First-principles data

TiCoNiAl (space group No. 216) | GGA-PBEsol | calculated band-gap energy: 0.0 eV
CO2 (space group C2/m) | HSE | atomic volume: 10 A^3/atom [experiment: CO2 (Pa-3): volume 14.82 Å³/atom (150 K, diffraction)]
AgFeI4 (space group C2) | SOGGA11 | magnetization M: 0.0 Bohr magnetons per atom
SnS (space group No. 194) | r²SCAN | density of states N(E) averaged over approximately E_F ± 0.2 eV: 0.138 states/eV per atom
Ti2Mo5 (space group R-3m) | HSE | density of states N(E) averaged over approximately E_F ± 0.2 eV: 0.618 states/eV per atom
LaGe4C4 (space group No. 187) | r²SCAN | theoretical density: 4.443 g/cm3 | mean nearest-neighbour distance: 2.000 Å | cell parameter a: 6.534 Å | c: 4.827 Å | mean distance d_avg of the 3 nearest atoms from the Ge site: 1.887 Å
MoS3 (space group Pbcn) | GGA-PBEsol | directional harmonic mean hole mass ⟨1/m_h*⟩⁻¹: 0.772 m_e
RbGaBiH (space group No. 156) | optB88-vdW | softest optical mode frequency at q = 0 (negative if unstable): 69.59 cm-1
1T'-MoTe2, external pressure of 1 GPa | rev-vdW-DF2 | atomic volume: 25 A^3/atom [experiment: MoTe2 (P63/mmc) at ambient pressure: volume 24.96 Å³/atom (diffraction)]
PdB2SiO6 (space group No. 148) | CHGNet 0.3.0 (machine-learned potential) | modulus of rigidity (Hill average): 41.50 GPa | Young's modulus E in the Hill approximation: 114.9 GPa | elastic tensor component C11: 327.4 GPa | elastic tensor component C12: 157.2 GPa | elastic tensor component C13: 108.6 GPa | elastic tensor component C33: 181.1 GPa
Na2PdBr6 (space group No. 148) | rev-vdW-DF2 | modulus of rigidity (Hill average): 8.39 GPa | Young's modulus E in the Hill approximation: 21.71 GPa | elastic tensor component C11: 33.51 GPa | elastic tensor component C12: 13.43 GPa | elastic tensor component C13: 11.88 GPa
BaCr2O5 (space group No. 59), +4.5% uniaxial strain parallel to [001] | r2SCAN+rVV10 | atomic volume: 14 A^3/atom
ZrMo2S8 (space group No. 12) | GFN1-xTB (tight binding) (remark: doubtful: it relaxed to a cell whose proportions differ from the given one's by over 8%) | atomic volume: 24 A^3/atom
Cr7S8 (space group No. 12), with the lattice vectors of Cr7Se8 | GGA-PBEsol | magnetization M: 1.6 Bohr magnetons per atom
Pb2MgSe3 (space group No. 71) | HSE | atomic volume: 26 A^3/atom
hanawaltite (Hg7O3Cl2), -2% biaxial strain parallel to (001) | r²SCAN | atomic volume: 23 A^3/atom [experiment: unstrained Hg7O3Cl2 (Pbcm): volume 22.02 Å³/atom (diffraction)]
Na2AlVO4 (space group P2/m) | MACE-MPA-0 (machine-learned potential) (remark: not the ground state) | K_0: 121 GPa
YCo3Si2 (space group No. 74) | GGA-PBE | enthalpy of formation: -0.7 eV per atom
HfRh6Au2 (space group No. 71) | SOGGA | atomic volume: 15 A^3/atom
C5H6N2O5 (space group No. 2), external pressure of 2 GPa | vdW-DF3-opt2 | calculated smallest direct gap: 2.623 eV
ordered Cd0.25Mg0.75Te (space group No. 25) | MACE-MPA-0 (machine-learned potential) (remark: without LO-TO splitting) | highest Γ-point phonon frequency: 243 cm-1
BaSrCa2Sb2O (space group No. 107) | AK13 | directional harmonic mean hole mass ⟨1/m_h*⟩⁻¹: 0.393 m_e
Sr4WSnO8 (space group P4/mmm) | GGA-PBEsol | calculated band-gap energy: 0.0 eV
La2CI2 (space group No. 164), with the lattice vectors of Y2CI2 | rev-vdW-DF2 | elastic tensor component C33: 131.9 GPa | elastic tensor component C44: 27.34 GPa | ν (Hill average): 0.321
BaPdS3 (space group No. 194) | MACE-MPA-0 (machine-learned potential) | atomic volume: 23 A^3/atom
alpha-CsPbCl3, -1% biaxial strain parallel to (001) | SCAN | electron effective mass m*: 0.27 m_e
BaAuBiSe3 (space group P21/m) | GGA-PBEsol | cell parameter a: 8.643 Å | unit-cell edge length b: 4.257 Å | c: 9.402 Å | theoretical density: 7.704 g/cm3 | mean nearest-neighbour distance: 2.856 Å | angle between the a and c axes of the conventional cell: 103.5 °
C24H15F6O8SbS8 (space group No. 2) | r2SCAN+D3(BJ) | calculated smallest direct gap: 0.188 eV
C14H8N2Se3 (space group Pca21), at 2 GPa | r2SCAN+D3(BJ) (remark: doubtful) | electron effective mass m*: 2.48 m_e
Fe4Pt4Ni (space group No. 139), external pressure of 4 GPa | GGA-PBEsol | change in cell volume: -1.679 %
Ag2HgSnSe2Te2 (space group No. 5) | r2SCANh | calculated smallest direct gap: 0.414 eV
Ta3WS6 (space group No. 146) | GGA-PBEsol | density of states N(E) averaged over approximately E_F ± 0.2 eV: 0.519 states/eV per atom